orthorhombic ZrBa2Te2Se2 in Pbam / r2SCAN+rVV10 / ΔHf: -1.9 eV atom⁻¹
HfIr6InB in F-43m / r2SCAN / ΔHf: -0.5 eV atom⁻¹
tetragonal GaMg2LiTe4 in I-42m / r2SCAN / ΔHf: -0.9 eV atom⁻¹
tetragonal Ca4Sb2S in I-42d / r2SCAN+rVV10 / ΔHf: -1.5 eV atom⁻¹
rhombohedral (SF3)(BF4) (trifluorosulfonium tetrafluoroborate) in R3m / r2SCAN+rVV10 / ΔHf: -2.4 eV atom⁻¹; vs experimental value: (SF3)(BF4) (phase not stated): formation enthalpy = -2025 kJ/mol (298 K)
tetragonal AgPd2Ir in P4/mmm / r2SCAN / ΔHf: 0.1 eV atom⁻¹
ThBiSb in Pnma / r2SCAN+rVV10 / ΔHf: -0.8 eV atom⁻¹
orthorhombic YPS in Pnma / HSE06 / ΔHf: -1.8 eV atom⁻¹
GaAl3O6 in Cm / HSE06 / ΔHf: -2.8 eV atom⁻¹
rhombohedral Re3Mo3InSe8 in R3 / r2SCAN+rVV10 / ΔHf: -0.5 eV atom⁻¹
Tl2SeS in Fmmm / r2SCAN+rVV10 / ΔHf: -0.3 eV atom⁻¹
trigonal LaCa2Na4N2 in P-3m1 / vdW-DF-cx / ΔHf: -0.6 eV atom⁻¹
BeSnTe2 in P3m1 / r2SCAN+rVV10 / ΔHf: -0.2 eV atom⁻¹
rhombohedral V3Nb3Si2 in R32 / r2SCAN / ΔHf: -0.4 eV atom⁻¹
triclinic Co5CaO10 in P-1 / r2SCAN+U / ΔHf: -1.4 eV atom⁻¹
orthorhombic RhGe (rhodium monogermanide) in Cmcm / r2SCAN / ΔHf: -0.2 eV atom⁻¹; vs experimental value: RhGe (Pnma): formation enthalpy = -110 kJ/mol (by direct synthesis calorimetry)